r²SCAN+SOC gives Ga₂Zn₂Y (I4/mmm) a heat of formation of -0.48 eV/atom.
SevenNet-l3i5 (machine-learned potential) gives CaPdSn (P4/nmm) (remark: without LO-TO splitting) a maximum zone-center phonon frequency (no LO-TO splitting) of 158 cm^-1.
mBEEF gives PdNi2InSb (P3m1) a volume per atom of 16.1 Å³/atom.
DFT (r2SCAN) gives ZrNbAl (P63/mmc) a D_calc of 6.228 g/cm3, a ⟨d_NN⟩ of 2.788 Å, a lattice constant a of 4.812 Å, a cell length c of 5.614 Å and an average distance from the Zr site to its 11 nearest neighbors of 2.966 Å.
OFR2 predicts that Li₂RbCsTe₂ (P4mm) has an electron effective mass m* of 0.27 m_e.
DFT (r2SCAN) predicts that In₄GaAs₃P₂ (R3m) (at 1 GPa) has a lattice constant a of 4.177 Å, a cell length c of 51.37 Å, a D_calc of 5.236 g/cm3, a ⟨d_NN⟩ of 2.534 Å, a d_min(Ga–first shell) of 2.439 Å and a distance from Ga to its farthest first-shell neighbor of 2.502 Å.
optB86b-vdW gives TiSnSe4 (P-3m1) a volume per atom of 24.0 Å³/atom.
Experiment gives Sb2S3 (Pnma) a smallest direct gap of 1.72 eV (single crystal, optical absorption). HSE06+D3 predicts that Sb2S3 (P-3m1) has a theoretical lowest direct bandgap of 0.972 eV.
PET-OMat-S (machine-learned potential) predicts that Al₂NiTa (P4/mmm) has an elastic stiffness c44 of 118.4 GPa, a ν_H of 0.283, a polycrystalline P-wave velocity of 5.612 km s⁻¹, a S-wave velocity of the polycrystalline material of 3.088 km s⁻¹ and a θ_D^el of 421.8 K.
HSE12s predicts that Si₂STe₂Se (Cm) has a theoretical band gap of 1.71 eV.
DFT (PBEsol) gives SiN2 (Pa-3) (+2% uniaxial strain along [111], other dimensions held) (remark: without LO-TO splitting) a maximum zone-center phonon frequency (no LO-TO splitting) of 1008 cm^-1.
In experiments on LiH3N3C3O3Cl (R3m), a = 7.708, c = 9.448 Å (298 K, diffraction). DFT (r2SCAN) gives LiH₃N₃C₃O₃Cl (R3m) (remark: doubtful: two programs disagree under PBEsol) a cell length c of 9.474 Å.
DFT (r2SCAN) gives IrPtLaGe₂ (I4̄m2) a bulk resistivity at room temperature of 70.6 μΩ-cm.
optB88-vdW gives 4H-SnS2 (P63mc) (+2.25% shear strain between [1-100] and [11-20]) a strain energy of 1.592 meV per atom and a τ of 0.961 GPa.
DFT (r2SCAN) predicts that SnAuNaSe₂ (P2/c) has a volume per atom of 27.5 Å³/atom.
DFT (r2SCAN) gives HfMnCl₆ (R3̄) a net magnetization of 0.62 μB/atom.
PET-MAD-S 1.6 (machine-learned potential) predicts that AlNb₂C (R3̄m) (-1.5% biaxial strain in the (0001) plane) has a strain energy of 4.884 meV per atom and an average of the two in-plane principal stresses (tension taken as positive) of -3.810 GPa.
DFT (r2SCAN) gives Ag₂Cs₃Cl (P4/mmm) a softest optical mode frequency at q = 0 (negative if unstable) of 28.69 cm^-1.
When unstrained SiO2 (phase not stated) is measured, the band gap is 8.8 eV (approximate value). PBEsol0 gives silica (C222₁) (+1.5% uniaxial strain along [001]) a theoretical band gap of 8.17 eV.
DFT (r2SCAN) gives Pd₅SiAs (P4/mmm) a bulk modulus K of 174 GPa.
hybrid DFT (HSE06) predicts that BeMgSe₂ (Cm) (remark: doubtful) has an electron effective mass m* of 0.42 m_e.
DFT (PBEsol) predicts that GaAl2P2Sb (Imm2) (remark: without LO-TO splitting) has a maximum zone-center phonon frequency (no LO-TO splitting) of 414 cm^-1.
hybrid DFT (HSE06) gives Al₂InP₃ (I4̄m2) (on the lattice of InAl2As3) a theoretical band gap of 2.22 eV.
CAM-B3LYP gives Rb2CdF2I2 (I4/mmm) (-1.5% biaxial strain in the (001) plane, other dimensions held) a theoretical lowest direct bandgap of 6.409 eV.
DFT (r2SCAN) gives Mg3Al2O6 (R3m) a hole effective mass (harmonic mean over directions) of 2.959 m_e.
DFT (PBEsol) gives Y2VAsO8 (I-4m2) an electron effective mass m* of 2.13 m_e.
DFT (PBEsol) gives CdRbP (P6₃/mmc) a bulk modulus K of 33 GPa.
hybrid DFT (HSE06) predicts that AlCoIrNb (F4̄3m) has a softest optical mode frequency at q = 0 (negative if unstable) of 176.9 cm^-1.
hybrid DFT (HSE06) gives NbW2Mo5 (I4/mmm) a density of states N(E) averaged over approximately E_F ± 0.2 eV of 0.403 states/eV per atom.
In the lab, AlAgLi2 (F-43m) shows a = 6.35 Å. DFT (r2SCAN) predicts that AlAgLi₂ (F4̄3m) has a lattice constant a of 6.273 Å, a D_calc of 4.002 g/cm3 and a ⟨d_NN⟩ of 2.716 Å.
DFT (PBEsol) gives Zn₄CdMg₃S₈ (P3m1) (remark: without LO-TO splitting) a maximum zone-center phonon frequency (no LO-TO splitting) of 413 cm^-1.
r²SCAN+D3(BJ) gives Ti₂WS₂Se₄ (Cm) an average distance from the Ti site to its 6 nearest neighbors of 2.518 Å.